Formula & Symmetry & System & Theory & Remark & Result & expt. \\
\hline
BiSeI & P2$_{1}$/m & - & rVV10 & - & hole mass (harmonic mean over directions) 0.771 m_e; shear modulus (Hill average) 8.85 GPa; Young's modulus (Hill average) 23.19 GPa; Poisson's ratio (Hill average) 0.310 & - \\
Sr$_{2}$Rh$_{4}$ZnSn$_{3}$ & P-4m2 & - & optB86b-vdW & - & density of states within about 0.4 eV of the Fermi level 0.491 states/eV per atom & - \\
Pt$_{2}$AuAg$_{8}$ & C2/m & (001) surface, film thickness 12.2 Å & optB88-vdW & - & density of states within about 0.2 eV of the Fermi level 0.327 states/eV per atom & - \\
YMnGe & P4/nmm & - & GGA-PBEsol & - & transverse speed of sound in a polycrystal 2.978 km/s; elastic Debye temperature 373.8 K & - \\
La$_{2}$NiAl$_{4}$Ge$_{2}$ & I4/mmm & - & r²SCAN+rVV10 & - & density of states within about 0.4 eV of the Fermi level 0.430 states/eV per atom & - \\
HfVGa & I4/mmm & W-for-vanadium substitution (W$_\text{V}$), 1-in-10 replacement & r²SCAN & - & density of states within about 0.4 eV of the Fermi level 0.784 states/eV per atom & - \\
CrFe$_{5}$Al$_{4}$ & P4/mmm & (101) surface, film thickness 11.0 Å & GGA-PBEsol & doubtful & density of states within about 0.2 eV of the Fermi level 0.936 states/eV per atom; spin polarisation near the Fermi level -21.93 %; largest spin moment on one atom 2.683 μB & - \\
ScZrGe & P4/nmm & (001) surface, film thickness 22.5 Å & LDA & - & computed band gap 0.00 eV & - \\
PdAu$_{2}$Cu$_{2}$Zn$_{2}$ & - & (001) surface slab, ~12 Å thick, indexed on the ordered crystal's axes, outermost Au replaced by In & GGA-PBEsol & - & density of states within about 0.2 eV of the Fermi level 0.362 states/eV per atom & - \\
Pt$_{5}$NiGe$_{3}$ & Amm2 & - & r²SCAN & - & density of states within about 0.2 eV of the Fermi level 0.262 states/eV per atom & - \\
GaAl$_{3}$As$_{2}$Sb$_{2}$ & R3m & Ge-for-As substitution (GeAs) (next to 4 Al), 1-in-8 replacement & GGA-PBEsol & - & computed gap between filled and empty levels 0.000 eV & - \\
stannite Cu2HgSnTe4 & - & point defect Fe_Cu, 1-in-8 replacement & r²SCAN & - & lattice constant a 6.279 Å; lattice constant c 12.39 Å; mean distance from the doped site to its 4 nearest neighbours 2.625 Å; change in volume per atom 0.801 % & - \\
Cd$_{2}$HgSSe$_{2}$ & Cmc2$_{1}$ & (010) surface, film thickness 7.4 Å & sX-LDA & - & ionization potential 6.38 eV & - \\
Cr$_{3}$Al$_{4}$ & I4/mmm & (100) surface, film thickness 4.5 Å & AM05 & doubtful & work function 3.63 eV & - \\
InSnSe$_{3}$ & P-1 & (001) surface, film thickness 21.6 Å & HSE & doubtful: it includes the strain energy of another functional's geometry & surface energy 0.27 J/m² & - \\
IrInO$_{4}$ & P2/c & (001) surface, film thickness 7.9 Å & HSE & doubtful & electron affinity 6.14 eV & - \\
Cd$_{2}$P$_{3}$I & C2/c & (010) surface, film thickness 9.3 Å & HSE & - & computed band gap 0.81 eV & bulk Cd2P3I (C2/c): band gap = 1.74 eV (powder) \\
CaHgI2 & R-3m & - & HSE & - & volume 48.4 Å³ per atom & - \\
Ni$_{4}$Cu$_{3}$Zn & I4/mmm & (100) surface, film thickness 4.0 Å & HSE & doubtful & density of states within about 0.2 eV of the Fermi level 0.207 states/eV per atom & - \\
Mn$_{3}$Fe$_{9}$Co$_{2}$Ni & Cm & - & HSE & - & net moment 2.68 μB per atom & - \\
Ca$_{2}$Ga$_{3}$Al & Cm & (010) surface, film thickness 4.5 Å & GGA-PBEsol & doubtful & density of states within about 0.2 eV of the Fermi level 0.888 states/eV per atom & - \\
CsRbMnI$_{6}$ & F-43m & - & HSE & - & volume 42.4 Å³ per atom & - \\
Mg$_{4}$ZnIn$_{5}$ & P4/mmm & - & r²SCAN+SOC & doubtful: it includes the strain energy of another functional's geometry & energy of formation -0.09 eV per atom & - \\
PdSi$_{3}$P$_{4}$ & I-42m & - & rVV10 & - & computed widest gap near the Fermi level 0.364 eV; computed gap between filled and empty levels 0.364 eV & - \\
Au$_{8}$Al$_{3}$ & R-3c & Si-for-Al substitution (SiAl) (site 3 of 3), 1-in-12 replacement & vdW-DF-cx & - & density of states within about 0.4 eV of the Fermi level 0.205 states/eV per atom & - \\
TaRuCu & I4mm & Mn-for-Ru substitution (MnRu), 1-in-9 replacement & MACE-MPA-0 (machine-learned potential) & - & substitution energy 0.68 eV & - \\
sodium scandium niobium nitride (NaSc2NbN4) & Fmm2, No. 42 & - & sX-LDA & - & computed band gap 1.76 eV & - \\
MgLaNi$_{2}$Ga$_{2}$ & P-3m1 & neutral Mg vacancy defect (VMg), 24-atom supercell, referenced to the pure elements & HSE & doubtful: it includes the strain energy of another functional's geometry & defect formation energy 2.07 eV & - \\
Ca$_{2}$HfZrSb$_{4}$ & P2/m & As-for-Sb substitution (AsSb) (next to 3 Ca, 1 Hf and 2 Zr), 1-in-16 replacement & optB88-vdW & - & density of states within about 0.4 eV of the Fermi level 0.255 states/eV per atom & - \\
RuGa$_{2}$ & Fddd & In-for-Ga substitution (InGa), 1-in-32 replacement & HSE & - & computed widest gap near the Fermi level 0.548 eV; computed gap between filled and empty levels 0.548 eV & undoped RuGa2 (Fddd): band gap = 0.42 eV \\
MnWB4 & P21/m & - & r²SCAN-L & - & density of states within about 0.4 eV of the Fermi level 0.415 states/eV per atom; spin polarisation near the Fermi level 8.97 %; largest spin moment on one atom 2.205 μB & - \\
WMo$_{2}$S$_{3}$Te$_{3}$ & Cm & - & rVV10 & without LO-TO splitting & top optical phonon 383 cm⁻¹ & - \\